{"formula": "CuCrOS", "sg": "Pm", "case": "+2.4% shear strain between [010] and [100]", "xc": "PBE", "largest spin moment on one atom [μB]": 2.999}
{"formula": "LiBiI4", "sg": "Imma, orthorhombic", "xc": "PBE+D3(BJ)", "mean electron mass [m_e]": 0.38}
{"formula": "cubic STO", "xc": "PBE", "lattice constant a [Å]": 3.942, "density [g/cm³]": 4.972, "mean distance to the nearest neighbour [Å]": 2.135, "shortest distance from Ti to its first shell of neighbours [Å]": 1.971, "longest distance from Ti to its first shell of neighbours [Å]": 1.971, "lab value": "a = 3.905 Å (cubic perovskite, single crystal, XRD), density 5.12 g/cm³ (293 K)"}
{"formula": "GeHf2N4", "sg": "P21/m", "xc": "LDA", "volume [Å³/atom]": 14.2}
{"formula": "Ga5P2As2Sb", "sg": "I-4m2", "xc": "LDA", "lowest optical phonon at the zone centre (negative if imaginary) [cm⁻¹]": 51.78}
{"formula": "wurtzite magnesium oxide", "case": "biaxially strained by -3% in the (11-20) plane", "xc": "SCAN", "calculated band gap [eV]": 4.20, "lab value": "unstrained MgO (Fm-3m): band gap 7.8 eV"}
{"formula": "bismuth titanate", "sg": "C2/m, monoclinic", "case": "biaxially strained by +1.6% in the (001) plane", "xc": "PBE", "lattice constant a [Å]": 5.637, "lattice constant b [Å]": 5.536, "lattice constant c [Å]": 16.80, "density [g/cm³]": 7.460, "mean distance to the nearest neighbour [Å]": 2.001, "shortest distance from O to its first shell of neighbours [Å]": 1.787, "lab value": "unstrained Bi4Ti3O12 (phase not stated): density 7.85 g/cm³ (298 K, orthorhombic crystals)"}
{"formula": "CdGeS3", "sg": "R3m, rhombohedral", "xc": "PBE+D3(BJ)", "energy of formation [eV/atom]": -0.27}
{"formula": "LiAu2", "sg": "P-3m1, trigonal", "case": "biaxially strained by +3.6% in the (0001) plane", "xc": "PBE", "lowest optical phonon at the zone centre (negative if imaginary) [cm⁻¹]": 37.99}
{"formula": "TiW2", "sg": "I4/mmm, tetragonal", "xc": "SCAN", "calculated band gap [eV]": 0.00}
{"formula": "ferroelectric orthorhombic hafnia", "case": "uniaxial strain ∥ [100]: +2.4%", "xc": "HSE06@PBE", "calculated band gap [eV]": 6.29, "lab value": "unstrained HfO2 (monoclinic, P21/c): band gap 6.0 eV (approximate)"}
{"formula": "Ti3VO8", "sg": "C2/m, monoclinic", "xc": "PW91+U", "calculated band gap [eV]": 1.19}
{"formula": "scandium phosphate", "sg": "I-4, tetragonal", "case": "biaxially strained by +1.6% in the (001) plane", "xc": "PBE", "volume [Å³/atom]": 22.2, "lab value": "unstrained ScPO4 (I41/amd): volume 10.50 Å³/atom (diffraction)"}
{"formula": "Y2BiO2", "sg": "I4/mmm, tetragonal", "xc": "PET-OMAD-S (machine-learned potential)", "lowest optical phonon at the zone centre (negative if imaginary) [cm⁻¹]": 59.28}
{"formula": "Na2La2Hf3O10", "sg": "I4/mmm", "case": "at 2 GPa", "xc": "PBEsol", "mean electron mass [m_e]": 0.77}
{"formula": "TiWGe", "sg": "P-62m, hexagonal", "case": "biaxially strained by +0.5% in the (11-20) plane", "xc": "PBEsol", "volume [Å³/atom]": 15.5}
{"formula": "Ag2Cr2MnO7", "sg": "P-42_1m, tetragonal", "xc": "r²SCAN", "largest spin moment on one atom [μB]": 4.310}
{"formula": "B2 CoFe", "sg": "Pm-3m", "xc": "PBE", "density of states within about 0.2 eV of the Fermi level [states/eV per atom]": 0.725, "mean Fermi velocity [10⁵ m/s]": 3.858, "spin polarisation near the Fermi level [%]": -56.72, "largest spin moment on one atom [μB]": 2.769, "lab value": "ordered moment 3 μB (CuZn type, for Fe, ordered state)"}
{"formula": "SrBiCuSe3", "sg": "Cmcm, orthorhombic", "xc": "PBE", "hole mass (harmonic mean over directions) [m_e]": 1.343}
{"formula": "Al4TeSeS2", "sg": "P3m1, trigonal", "xc": "r2SCAN+D4", "hole mass (harmonic mean over directions) [m_e]": 0.309}
{"formula": "Ti2Fe12Ni9Si6", "sg": "Fm-3m, cubic", "xc": "PBE", "energy of formation [eV/atom]": -0.20}
{"formula": "SbFeO3", "sg": "R3m, rhombohedral", "xc": "HSE06", "calculated band gap [eV]": 3.27}
{"formula": "B1 calcium sulfide", "xc": "GW (G0W0 from PBE)", "calculated band gap [eV]": 4.13, "lab value": "band gap 4.52 eV (cubic, single crystal, indirect, optical absorption)"}
{"formula": "TiSnSi2O8", "sg": "P3, trigonal", "xc": "HSEsol", "calculated smallest direct gap [eV]": 5.321}
{"formula": "Mg2FeClBr5", "sg": "P3m1, trigonal", "xc": "r²SCAN", "net moment [μB/atom]": 0.44}
{"formula": "Ga3As2Sb", "sg": "I-4m2, tetragonal", "xc": "PET-OMAD-S (machine-learned potential)", "elastic constant C44 [GPa]": 44.32, "Poisson's ratio (Hill average)": 0.253, "Vickers hardness (empirical estimate) [GPa]": 5.116, "longitudinal speed of sound in a polycrystal [km/s]": 4.347, "transverse speed of sound in a polycrystal [km/s]": 2.501, "elastic Debye temperature [K]": 284.5}
{"formula": "WMoSSe3", "sg": "Pmn2_1, orthorhombic", "xc": "PBE+D3(BJ)", "longest distance from W to its first shell of neighbours [Å]": 2.530}
{"formula": "portlandite CaH2O2", "xc": "LDA", "mean electronic relative permittivity": 2.802, "long-wavelength refractive index (mean over directions)": 1.674, "birefringence (extraordinary less ordinary index)": -0.073, "lab value": "refractive index 1.574 (at 589 nm), size of the birefringence 0.029 (portlandite, optically negative)"}
{"formula": "Sr2PbSnO6", "sg": "I4/m, tetragonal", "xc": "PBEsol", "volume [Å³/atom]": 13.9}
{"formula": "titanium orthosilicate", "sg": "F-43m, cubic", "case": "at a pressure of 4 GPa", "xc": "PBE0", "calculated smallest direct gap [eV]": 7.008}
{"formula": "TiSi3O8", "sg": "C2/m", "case": "on the lattice of GeSi3O8", "xc": "PBE", "hole mass (harmonic mean over directions) [m_e]": 1.492}
{"formula": "ordered Sn0.25Ge0.75", "sg": "P-3m1, trigonal", "case": "biaxially strained by -1.6% in the (0001) plane", "xc": "GFN1-xTB (tight binding)", "lowest optical phonon at the zone centre (negative if imaginary) [cm⁻¹]": 27.22}